crystal & symmetry & method & result & experiment \\
\hline
CuC₄N₁₀H₁₀Cl₂ & P-1, triclinic & r2SCAN+rVV10 & volume 10 Å3/atom & volume = 10.47 Å³/atom (295 K, diffraction) \\
CuMgZr₄ & P4/mmm, tetragonal & r²SCAN & unscreened plasma energy of the conduction electrons 2.96 eV; unscreened plasma energy (minimum over polarisation directions) 2.04 eV; −ε′/ε″ (633 nm) 0.24; solar energy absorption of an opaque layer 38 %; luminous transmittance T_lum for a 10 nm thin film 21 %; ⟨ε2^inter⟩ (800–2500 nm) 46 & - \\